Within DFT-PBEsol, Pt$_{3}$RhCa$_{2}$ in R-3m is found to have a bulk modulus of 151 GPa. HfNbSeTe3 in Pm was studied in DFT (LDA), where its theoretical band gap equals 0.0 eV. Within DFT-HSE06, FeTiAs in P-62m (remark: doubtful: a missing or small moment may come from starting with too little spin, or none) is found to have a formation energy of -0.3 eV/atom. Within DFT (LDA), ScIr2Al in Fm-3m is found to have a Poisson's ratio (Hill average) of 0.274, a longitudinal speed of sound in a polycrystal of 5.413 km/s, a transverse speed of sound in a polycrystal of 3.020 km/s and an elastic Debye temperature of 411.6 K. AlCuNiCo in P4mm was studied in DFT-PBEsol, where its density of states within about 0.2 eV of the Fermi level equals 0.908 states/eV per atom, its mean Fermi velocity equals 2.438 10⁵ m/s, its spin polarisation near the Fermi level equals -54.30 % and its largest spin moment on one atom equals 1.509 μB. Sr2LuInTe4 in P2/m (at 3 GPa) was studied in DFT-r2SCAN, where its volume equals 33 Å³/atom. Within DFT-PBEsol, Fe5PdNi6 in Cmmm (-3% uniaxial strain along [100]) is found to have a volume of 11 Å³/atom. Ni$_{2}$FeS$_{4}$ in Fd-3m (with the lattice vectors of FeCr$_{2}$S$_{4}$) was studied in optB86b-vdW (remark: doubtful), where its magnetic moment equals 0.2 μB/atom. Within MACE-MPA-0+D3(BJ) (machine-learned potential), Na$_{2}$H$_{4}$GaO$_{4}$Cl in P4/nmm is found to have a shear modulus (Hill average) of 13.41 GPa, a Young's modulus (Hill average) of 34.97 GPa, an elastic constant C11 of 40.20 GPa, an elastic constant C12 of 20.11 GPa, an elastic constant C13 of 25.02 GPa and an elastic constant C33 of 49.56 GPa. ordered TiGe$_{0.4}$Si$_{0.6}$ in P2/m (1.5 GPa) was studied in DFT-PBEsol (remark: doubtful), where its density of states within about 0.2 eV of the Fermi level equals 0.549 states/eV per atom. Within HSEsol, Ga$_{5}$MgPt$_{4}$ in Cm (+1% [001] uniaxial strain) is found to have a density of states within about 0.2 eV of the Fermi level of 0.213 states/eV per atom, an energy relative to the unstrained cell of 0.764 meV/atom and a uniaxial stress, positive in tension of 1.449 GPa. Within DFT-PBEsol, ZnV$_{3}$ in Pm-3m (spins antiparallel between neighbouring (111) planes) is found to have a volume of 13 Å³/atom. CsNaMg2P2 in P4mm was studied in PBEsol+SOC, where its electron effective mass equals 0.19 m_e. SnNi$_{2}$Sr$_{2}$Si$_{3}$ in Cm (-1.5% [100] uniaxial strain) was studied in DFT-PBEsol, where its volume equals 19 Å³/atom. ordered Hf$_{0.75}$Ti$_{0.25}$Fe$_{2}$ in R3m (ε$_{biax}$ = -0.75% in the (10-10) plane) was studied in DFT-PBEsol (remark: doubtful), where its magnetic moment equals 1.0 μB/atom. Within rev-vdW-DF2, InLaCl$_{6}$ in C2/c is found to have a density of 3.195 g/cm³, a mean distance to the nearest neighbour of 2.633 Å, a lattice constant a of 12.05 Å, a lattice constant b of 12.25 Å, a lattice constant c of 6.662 Å and a β of the conventional cell of 99.68 °. Within rev-vdW-DF2, VTe$_{3}$ in Cmcm (0.5 GPa) is found to have a density of states within about 0.2 eV of the Fermi level of 0.529 states/eV per atom. BaNiCu2 in R3m (+1% biaxial strain in the (0001) plane) was studied in DFT-r2SCAN, where its theoretical band gap equals 0.0 eV. InSc$_{4}$SeS$_{2}$ in P2/m was studied in HSE12s, where its density of states within about 0.2 eV of the Fermi level equals 0.409 states/eV per atom. Within r2SCAN+D4, Se in R-3m is found to have a volume of 26 Å³/atom. Experimentally, Se (P21/c) has a volume of 29.25 Å³/atom (150 K, diffraction). Within r2SCAN+rVV10, In$_{3}$Cu$_{4}$Ni$_{4}$Pd in P3m1 (6 GPa) is found to have a density of states within about 0.4 eV of the Fermi level of 0.482 states/eV per atom. Within DFT-r2SCAN, NbCs$_{2}$Br$_{4}$I$_{2}$ in I4/mmm is found to have a lattice constant a of 7.945 Å, a lattice constant c of 11.04 Å, a density of 4.442 g/cm³ and a mean distance to the nearest neighbour of 2.934 Å. HfZr$_{3}$CN$_{3}$ in P4/mmm was studied in DFT-r2SCAN, where its lattice constant a equals 4.603 Å, its lattice constant c equals 4.597 Å, its density equals 8.631 g/cm³ and its mean distance to the nearest neighbour equals 2.299 Å. Ba3Y2MoO9 in P-3m1 was studied in PET-OMat-S (machine-learned potential), where its volume equals 16 Å³/atom.